Simulation summary

Q: What does DFT-r2SCAN give for CsAlF3 [Fm-3m, cubic]?
A: The crystallographic density D_x is 4.09 g/cc, the E_hull (compound itself excluded from the hull) is 310 meV/atom and the cohesive energy (E_coh) is 4.41 eV atom⁻¹.

Task: estimate the DFT-HSE06 result for ZrO2 [P-43m, cubic].
Answer: calculated bandgap energy 5.8 eV
As measured, ZrO2 (P21/c) has a band gap of 5.5 eV.

Task: estimate the DFT-HSE06 result for KAgAu2Se2 [C2/m, monoclinic].
Answer: E_f -0.5 eV atom⁻¹

Task: estimate the DD-r2SCANH result for Li3MgO(PO4) [Pna21].
Answer: DD-r²SCANH E_g(min. direct) − E_g(fundamental) 0.11 eV

Task: estimate the r2SCAN+rVV10 result for Tl3Bi2Se5 [C2/m, monoclinic].
Answer: E_f -0.4 eV atom⁻¹

Task: estimate the DFT-r2SCAN result for CsCrI3 [C2/c, monoclinic].
Answer: calculated bandgap energy 0.7 eV

Q: What does DFT-r2SCAN give for elpasolite K2LiScF6?
A: The crystallographic density D_x is 3.03 g/cc, the E_hull (compound itself excluded from the hull) is -24 meV/atom and the cohesive energy (E_coh) is 4.87 eV atom⁻¹.

Q: What does DFT-r2SCAN give for vysotskite (PdS) [P42/m]?
A: The E_f is -0.5 eV atom⁻¹.
In experiments on it, the formation enthalpy is -75 kJ/mol.

Task: estimate the r2SCAN+U result for maricite NaMnPO4.
Answer: total magnetic moment per atom 0.0 μB per atom

Q: What does DFT-r2SCAN give for NaFeTi2O6 [Amm2, orthorhombic]?
A: The E_f is -2.7 eV atom⁻¹.

Q: What does DFT-PBEsol give for SrAgP [P63/mmc, hexagonal]?
A: The mean atomic volume is 23 Å³/atom.
Measurements on it find a volume of 23.09 Å³/atom (diffraction).

Q: What does optB86b-vdW give for KBaAs [P63/mmc, hexagonal]?
A: The mean atomic volume is 32 Å³/atom.

Q: What does PBEsol+DMFT at 600 K, paramagnetic give for CdVF4 [P21/c, monoclinic] (double counting: following, kelvin: 600)?
A: The calculated paramagnetic-phase band gap from dynamical mean-field theory is 2.6 eV, the max. long-lived local moment m_z (DMFT, PM phase) is 3.0 Bohr magnetons and the max. local √⟨m_z²⟩ (DMFT) is 3.01 Bohr magnetons.

Q: What does DFT-r2SCAN give for Ra2PbO4 [Pbam, orthorhombic] (remark: the crystal is unstable)?
A: The decomposition energy per O2 released is 2.21 eV per molecule.

Task: estimate the r2SCAN+rVV10 result for TlScThF8 [Amm2].
Answer: E_f -3.9 eV atom⁻¹

Task: estimate the r2SCAN+rVV10 result for Mn(CN)2 [P-43m, cubic].
Answer: calculated bandgap energy 3.2 eV

Q: What does PBEsol, at 300 K with vibrations give for LuCo3B2 [P6/mmm, hexagonal]?
A: The finite-temperature volume V at 300 K (DFT-PBEsol, vibrations included) is 10.39 Å³/atom.
In experiments on it, the volume is 10.77 Å³/atom (diffraction).

Task: estimate the r2SCAN+U result for KCrWF7 [Cm, monoclinic].
Answer: E_f -2.8 eV atom⁻¹

Task: estimate the DFT-PBE result for Na2Mo5O4N5 [P4/mmm].
Answer: E_f -0.9 eV atom⁻¹

Q: What does DFT-r2SCAN give for ZrMnAl [P63/mmc, hexagonal]?
A: The largest atom-resolved magnetic moment is 3.61 Bohr magnetons, the saturation magnetic polarisation J_s is 0.00 T, the magnitude of the spin polarisation P at the Fermi energy is 0.0 % and the energy by which FM order is favored over the best competing order is -86.4 meV per magnetic atom.

Q: What does HSE06+D3 give for C4N4Te4 [C2/m, monoclinic]?
A: The calculated bandgap energy is 1.4 eV.

Q: What does r2SCAN+rVV10 give for CuCl2 [Pca21, orthorhombic]?
A: The maximal altermagnetic spin-splitting energy is 0.08 eV, the mean altermagnetic band splitting is 0.008 eV and the energy of the lowest non-altermagnetic order relative to the lowest altermagnetic order is 1.0 meV per magnetic atom.

Task: estimate the DFT-r2SCAN result for BaLa3Cu4O12 [Im-3, cubic].
Answer: largest atom-resolved magnetic moment 0.42 Bohr magnetons, saturation magnetic polarisation J_s 0.00 T, magnitude of the spin polarisation P at the Fermi energy 0.0 % and energy by which FM order is favored over the best competing order -11 meV per magnetic atom

Q: What does r2SCAN+rVV10 give for NaSr2GdTe4 [I4/mmm]?
A: The largest atom-resolved magnetic moment is 7.03 Bohr magnetons, the saturation magnetic polarisation J_s is 0.00 T and the energy by which FM order is favored over the best competing order is -5 meV per magnetic atom.

Task: estimate the DFT-HSE06 result for AcSCl [F-43m, cubic].
Answer: calculated bandgap energy 4.7 eV

Task: estimate the DFT-r2SCAN result for NaTi2N3 [Cmc21].
Answer: E_f -1.4 eV atom⁻¹

Task: estimate the DFT-r2SCAN result for Gd3Co11B4 [P6/mmm, hexagonal].
Answer: crystallographic density D_x 9.01 g/cc, E_hull (compound itself excluded from the hull) 34 meV/atom, cohesive energy (E_coh) 5.20 eV atom⁻¹ and Fermi-level density of states 0.60 per eV per atom

Q: What does a learned potential, on a structure that the potential relaxed and DFT didn't give for Rb2Be2C2O7 [R-3m, rhombohedral]?
A: The V_MLIP (MLIP-relaxed geometry, not DFT-relaxed) is 12.22 Å³/atom, the formation energy from a machine-learning potential on its own relaxed structure without DFT relaxation is -2.007 eV atom⁻¹ and the energy relative to competing phases from a machine-learning potential, on a geometry optimized with the potential but not with DFT is 266 meV/atom.

Task: estimate the DFT-r2SCAN result for YPtIn [Pnma, orthorhombic] (spin polarisation off).
Answer: shear modulus 26 GPa and Young modulus 73 GPa

Q: What does r2SCAN+rVV10 give for MgHgSiS4 [I-4, tetragonal]?
A: The crystallographic density D_x is 3.83 g/cc, the E_hull (compound itself excluded from the hull) is 44 meV/atom and the cohesive energy (E_coh) is 3.67 eV atom⁻¹.

Task: estimate the DFT-r2SCAN result for TlSb2O6 [P-31m, trigonal].
Answer: E_f -1.4 eV atom⁻¹

Q: What does BEEF-vdW against the same mixture give for NbNi2Si2 [I4/mmm, tetragonal] (compare: mixture)?
A: The E(compound) − E(competing-phase mixture) in BEEF-vdW is 51 meV/atom.